HSE06 on r2SCAN geometries predicts that an O atom (neighbours Zn at 1.98 Å (which has 3 O), In at 2.08 Å (6 O), In at 2.16 Å (6 O); 3.37 Å from the defect) at an O vacancy (charge 0; the missing O was bonded to 1 In and 2 Zn; nearest metals In at 1.8 Å, Zn at 1.8 Å, Zn at 2.2 Å, Zn at 2.8 Å and In at 3.4 Å) in amorphous In-Ga-Zn oxide (In:Ga:Zn = 1:1:2) (remark: such values missed their lab check; a learned potential made the glass) has a ¹⁷O C_Q of 3.31 MHz and a η (EFG) of 0.78.
r2SCAN+rVV10 gives an antiparallel bilayer of WS2 midway between AbA BaB and AbA CbC stacking (stacking sequence read from the bottom up, capital letters denote anions) (remark: not checked against measurements) a total energy relative to the AbA BaB configuration of 20.30 meV per unit cell and a spacing of the atomic planes bounding the van der Waals gap of 3.263 angstrom.
ωB97M-V/SMD//B3LYP-D4 with 12 explicit outer waters predicts that the aqueous equilibrium [In(H2O)6]³⁺ + C7H6N2 ⇌ [In(C7H6N2)(H2O)5]³⁺ + H2O (ligand, in any protonation state: benzimidazole) (remark: this method missed its lab check; the method's mean absolute error on like measurements is 1.8 log units) has a log10 of the stability constant at 25 °C of 3.9 and a Δ<sub>r</sub>G⦵(25 °C) of -22.1 kJ/mol.
CCSD(T)//ωB97X-D3(BJ) predicts that the gas-phase ligand exchange SiH2Cl2 + Al(C2H5)3 → SiHCl2CH2CH3 + AlH(C2H5)2 (remark: not checked against measurements) has a ΔH of reaction at 298 K of -22.7 kJ/mol.
transition-state theory on r2SCAN+rVV10 gives MoO2Cl2 adsorbed on a full inhibitor layer of butyltrihydroxysilane (bound by Si(nBu)(OH)3 → SiC4H11O3* + ½ H2; 5.6 per nm²), less one molecule per cell, on clean TiN(100) surface (1.78 nm² supercell, gas pressure 10 Pa) (remark: not checked against measurements; it binds more strongly between the inhibitors; with estimated vibrations) a log10 θ<sub>mol</sub>,eq (fractional, non-reactive) at 400 °C of -6.6.
DFT-r2SCAN gives Ta incorporated on the Si sublattice (TaSi) in β-trisilicon tetranitride [P6<sub>3</sub>/m, No. 176] (lowest-energy configuration for each charge state) (remark: not checked against measurements) a trap level E<sub>t</sub> − E<sub>v</sub> (+/0) of 2.52 eV, a pressure derivative of the (+1/0) level position above the valence-band maximum of 8 meV/GPa and a pressure coefficient of E<sub>C</sub> − ε(+1/0) of 7 meV/GPa.
rev-vdW-DF2 gives MoH2(cyclo[CCHCHCHCH])Cp adsorbed on Mo(321) (remark: this method missed its lab check; some starts fell apart, so it may be short-lived) a formation energy E<sub>f</sub> with respect to solid molybdenum and gaseous CH<sub>4</sub> and H<sub>2</sub> of 6.52 eV.
ωB97X-D3(BJ) gives gaseous WCl3Br2⁺ (singlet, cation of: dibromotrichlorotungsten) a stockholder (Hirshfeld) charge on W of 0.59 e, a minimum Hirshfeld charge on a single Cl atom of 0.02 e, a most positive chlorine Hirshfeld atomic charge of 0.07 e and a Hirshfeld charge on each Br atom of 0.15 e.
HSE06 on r2SCAN geometries predicts that an O atom (bonded to 1 In and 2 Ga; 3.68 Å from the defect) at interstitial H (charge -1; as H on metal; nearest metals Ga at 1.5 Å, Ga at 2.5 Å, Zn at 2.8 Å, Ga at 3.3 Å and Ga at 3.4 Å) in amorphous InGaZnO4 of low density (5.53 g/cm³) (remark: such values missed their lab check; a learned potential made the glass; usually not the lowest form at this charge; includes a lasting rearrangement of the glass) has a ¹⁷O C_Q of 5.74 MHz.
In experiments on ScSb (Fm-3m), a = 5.834 Å (295 K, powder X-ray diffraction). DFT-PBEsol gives rock-salt scandium monoantimonide [Fm-3m, No. 225] (remark: without dispersion, so weakly bound layers or chains may lie too far apart) a lattice parameter along the a axis of 5.804 angstrom.
RPBE//rev-vdW-DF2 predicts that atomic F adsorbed on W(110) (remark: the same calculation in rev-vdW-DF2 missed its lab check) has an E<sub>ads</sub> (negative if bound) of -4.53 eV and an E<sub>form</sub> using HF gas and H<sub>2</sub> gas as references of -0.85 eV.
binary-encounter-Bethe (BEB) theory on Hartree-Fock orbitals with an ωB97M-V threshold predicts that gaseous ReI3 (name: rhenium triiodide) (remark: not checked against measurements; Hartree-Fock's electronic state may differ from DFT's) has a σ<sub>ion</sub> (total, electron impact, 10 eV) of 0.265 Å², a σ<sub>ion</sub> (total, electron impact, 12 eV) of 1.84 Å², a σ<sub>ion</sub> (total, electron impact, 15 eV) of 5.51 Å², a σ<sub>ion</sub> (total, electron impact, 20 eV) of 10.7 Å², a σ<sub>ion</sub> (total, electron impact, 30 eV) of 16.3 Å² and a σ<sub>ion</sub> (total, electron impact, 50 eV) of 19.5 Å².
r2SCAN + a Boltzmann size-effect model predicts that CaAg [Cmcm, No. 63] (monocrystalline with (101) top facet, current flow along [10-1], zero surface specularity) (remark: not checked against measurements; its bulk resistivity comes from a calculation that missed its lab check) has a thin-film resistivity at 295 K and 5 nm thickness of 30.7 uOhm cm, a thin-film resistivity at 295 K and 10 nm thickness of 21.1 uOhm cm and a thin-film resistivity at 295 K and 20 nm thickness of 15.8 uOhm cm.
BEEF-vdW on rescaled rev-vdW-DF2 geometries gives B in place of one Ti atom 5.1 Å below the Si/Ti-terminated Ti5Si3(0001) surface (B relaxes off the site) (remark: the same calculation in rev-vdW-DF2 missed its lab check on pure metals) a formation energy of substitutional B at the Ti site relative to BH<sub>3</sub>(g) − 3/2 H<sub>2</sub>(g) and Ti(s) of 2.32 eV.
DFT-r2SCAN gives Cl solute atom at the Σ3 (112) symmetric tilt grain boundary about [1-10] in fcc Rh (one Rh atom replaced by solute per 0.71 nm² of GB, 1.1 Å from the boundary plane) (remark: this method missed its lab check) an E<sub>seg</sub> relative to a substitutional site in bulk Rh (negative if bound) of -0.62 eV.
HSE06 + Boltzmann transport with a constant mean free path predicts that Zr<sub>5</sub>Ir<sub>3</sub> [P6<sub>3</sub>/mcm, No. 193] (r2SCAN-optimized geometry) (remark: not checked against measurements) has a transverse Lorentz-force magnetoresistance Δρ/ρ (mean over three axes, B × MFP = 100 T nm) of 5.2 %, a transverse Lorentz-force magnetoresistance Δρ/ρ (mean over three axes, B × MFP = 1000 T nm) of 97 %, an orbital contribution to the longitudinal magnetoresistance at Bλ = 100 T nm, averaged over x, y and z of 2.6 % and an orbital contribution to the longitudinal magnetoresistance at Bλ = 1000 T nm, averaged over x, y and z of 30 %.
DFT-r2SCAN predicts that a Zn atom (bonded to 4 O; 3.67 Å from the defect) at interstitial H (charge -1; as H on metal; nearest metals Zn at 1.6 Å, Zn at 1.8 Å, Ga at 2.8 Å, Ga at 2.9 Å and Ga at 3.1 Å) in amorphous Ga-Zn-O with Ga:Zn = 1:2 (remark: such values missed their lab check; a learned potential made the glass; usually not the lowest form at this charge; the sign means little, as η is near 1) has a ⁶⁷Zn NMR quadrupolar coupling parameter C_Q of 6.1 MHz and a η (EFG) of 0.99.
DD-r2SCAN predicts that Os incorporated on the Zr sublattice (OsZr) in baddeleyite (zirconium(IV) oxide) (total spin moment of 2 μB in the 0 charge state and 1 μB in the -1 charge state) (remark: the host also self-traps holes; such values missed their lab check) has an emission FWHM at 0 K for hole capture in charge state -1 of 0.52 eV.
r2SCAN on HSE06 geometries gives an O–O defect pair (OC–OC) in 4H-carborundum (4H polytype, charge +1, spin 1/2, on the hexagonal site of C and the hexagonal site of C, about C1 symmetry, nucleus: Si with 1 O at 1.68 Å, 2 C at 1.87 to 1.88 Å and 1 Si at 2.36 Å, 3.06 Å from the atom with the most spin) (remark: this charge is never the stable one; the isotropic part lacks core polarization) a Si-29 contact hyperfine constant of -58.8 MHz and a ²⁹Si anisotropic hyperfine parameter b (with A∥ = a + 2b) of -10.3 MHz.
HSE06 on r2SCAN geometries gives an O atom (bonded to 3 Ga at 1.85 to 2.02 Å) in amorphous Ga<sub>2</sub>O<sub>3</sub> (defect-free, melt-quenched sample 2) (remark: such values missed their lab check; a learned potential made the glass) a ¹⁷O C_Q of 5.57 MHz.
transition-state theory on rev-vdW-DF2//r2SCAN+rVV10 predicts that MoO2Cl2 adsorbed on a full inhibitor layer of (dimethylamino)trimethylsilane (bound by SiMe3(NMe2) → SiC5H14N* + ½ H2; 2.0 per nm²) on bare Co(0001) surface (1.47 nm² supercell) (remark: not checked against measurements; with estimated vibrations) has an Arrhenius desorption activation energy of the intact molecule at 400 °C of 2.25 eV, a log10 of the first-order rate constant for molecular desorption in s⁻¹ at 250 °C of -4.5, a log10 of the first-order rate constant for molecular desorption in s⁻¹ at 400 °C of 0.4 and a log10 of the first-order rate constant for molecular desorption in s⁻¹ at 550 °C of 3.4.
DFT-r2SCAN predicts that a vacancy on the Hf sublattice (VHf) in monoclinic hafnium(IV) oxide [P2<sub>1</sub>/c, No. 14] (total spin moment of 0 μB in the -2 charge state and 1 μB in the -3 charge state, with a metastable structure in the -3 charge state) (remark: one charge is never the lowest (negative U)) has a ΔQ in the one-dimensional configuration coordinate diagram (-2/-3) of 7.66 amu^½ Å and a maximum atomic displacement between charge states -2 and -3 of 1.13 angstrom.
HSE06 ΔSCF on r2SCAN+rVV10 geometries gives a C atom (in C3H10NSi; bonded to 3 H and Si; one of 3 alike) of reacted SiMe3(NHSiMe3) (split into C3H9Si (on Si) and C3H10NSi (on Si)) on bare (100)-oriented silicon surface with asymmetric dimers in a primitive (2×2) pattern (adsorbate coverage of 0.85 per nm²) (remark: not checked against measurements; other products may be lower) a core-level C 1s binding-energy shift (relative to C bonded to 3 H and Si in gaseous SiMe3(NHSiMe3)) of -0.74 eV.
DFT-r2SCAN predicts that an Ag interstitial defect (Ag<sub>i</sub>) in wurtzite aluminium nitride [P6<sub>3</sub>mc, No. 186] (remark: this charge state isn't settled) has a d<sub>NN</sub>(Ag–N) at q = +2 of 2.05 angstrom, a d<sub>NN</sub>(Ag–N) at q = +1 of 2.05 angstrom, a d<sub>NN</sub>(Ag–N) at q = 0 of 2.08 angstrom and a d<sub>NN</sub>(Ag–N) at q = -1 of 2.07 angstrom.